First-principles data

Compound	Symmetry	Case	measured	Method	Remark	Result
MgHf3As4	Pm-3m, cubic	-	-	HISS	without LO-TO splitting	maximum zone-center phonon frequency (no LO-TO splitting) 258 1/cm
moganite (SiO2)	-	-	volume 12.67 Å³/atom (298 K, diffraction)	PBEsol+D3(BJ)	-	mean atomic volume 11 Å³/atom
RuRh2Ga3	P4/mmm	-	-	HSE06	-	wavenumber of the lowest-lying optical phonon at the Brillouin zone centre (negative if imaginary) 83.50 1/cm
Sc2AlN3	I4/mmm	+2.25% uniaxial strain along [001]	-	r2SCAN	-	energy relative to the unstrained structure 5.001 meV/atom; applied uniaxial stress (σ > 0 for tension) 6.701 GPa
Rb2NaLiSe2	P-4m2, tetragonal	-	-	TASK	-	computed band gap E_g 4.9 eV
trigonal BaSi2	-	-	-	r2SCAN	-	ab-plane electron-phonon resistivity at room temperature 27.86 uOhm cm; phonon-limited electrical resistivity ρ_c at room temperature 48.41 uOhm cm; λ_e-ph 0.343; electron mean free path λ (300 K) 9.233 nm
Zn2GeO4	Cmmm, orthorhombic	-	Zn2GeO4 (R-3): volume 13.41 Å³/atom (diffraction)	SevenNet-0 (machine-learned potential)	-	mean atomic volume 11 Å³/atom
NaMgTlF4	I4mm	-	-	B3PW91	-	computed E_g (direct) 5.254 eV
HgCd4STe4	R3m, rhombohedral	+0.8% (0001) biaxial strain	-	Stillinger-Weber (force field)	-	wavenumber of the lowest-lying optical phonon at the Brillouin zone centre (negative if imaginary) 28.99 1/cm
MgCd5S2Te4	P3m1	-	-	PET-MAD-S 1.6 (machine-learned potential)	-	incompressibility 43 GPa
MoRu3	P6_3/mmc, hexagonal	-	-	HISS	-	computed band gap E_g 0.0 eV
BaInSnH	P3m1, trigonal	-	-	LDA	-	mean atomic volume 25 Å³/atom